DFT results

Crystal, Space group, System, Functional, Calculated bandgap energy [eV], observed
tetragonal LaVO4, I41/amd, -, HSE06, 4.5, "LaVO4 (monoclinic monazite, P21/c): band gap 3.5 eV (powder)"
Lu2Si2O7, C2/m, at 12 GPa, r2SCAN, 5.4, "Lu2Si2O7 (C2/m) at ambient pressure: optical gap 7.15 eV (10 K, exciton peak in synchrotron VUV luminescence excitation)"
Zn2InHgAl2, P4mm, -, rev-vdW-DF2, 0.0, -
L-Mg2NF, -, -, r2SCAN, 2.9, -
tetragonal Sn3SSeTe, I4mm, -, r2SCAN+SOC, 0.2, -
cubic TaMn4Ru, F-43m, biaxially strained by +2% in the (111) plane, HSE06, 0.0, -
tetragonal RbMgAs, P4/nmm, lattice parameters set to RbMgP values, TASK, 3.2, -
tetragonal LuSc3S4F4, I4mm, "under biaxial strain of +2.25% in the (110) plane, other dimensions fixed", PBEsol, 0.6, -
tetragonal ordered W0.5Mo0.5Si1.25Ge0.75, I4mm, -, PBEsol, 0.0, -
monoclinic MgZn2PBr3, Pm, -, GW (G0W0@r2SCAN), 3.5, -
hexagonal MoSe3, P6322, -, PBEsol, 0.0, -
monoclinic VNi, P21/m, uniaxial strain ∥ [010]: +0.8%, HSE12s, 0.0, -
tetragonal GeS2, P42/nmc, -, MS0, 1.8, "GeS2 (amorphous, glass): optical gap 3.2 eV (approximate)"
NaLiAg2HfS4, P-42m, +2% biaxial strain in the (001) plane, GW (G0W0@r2SCAN), 3.0, -
trigonal Mg4CdZnO6, P-3m1, "-2.4% strain along the [0001] axis, no transverse cell relaxation", M06-HF, 11.9, -
tetragonal PbAg2Se2, I4/mmm, -, MS0, 0.3, -
Zr2Nb4C3, P-3m1, -, HSE06, 0.0, -
tetragonal SrSiN2, I-42d, -, GW (G0W0@HSE06), 5.2, "SrSiN2 (P21/c): band gap 4.2 eV (powder, diffuse reflectance)"
tetragonal CaMgIn, P4/nmm, at a pressure of 2 GPa, LDA (VWN), 0.0, -
trigonal ZnCd5S2Te4, P3m1, -, B1WC, 1.0, -
cubic Ag3AsO4, P-43n, biaxially strained by +2% in the (001) plane, M06-SX, 1.5, unstrained Ag3AsO4 (P-43n): band gap 1.6 eV (powder)
hexagonal WS2O, P6/mmm, -, HSE06, 0.0, -
orthorhombic LiSrP, Cmcm, -, LDA, 1.1, -
orthorhombic Ti2HfCN2, Imm2, lattice parameters set to Ti2NbCN2 values, r2SCAN, 0.0, -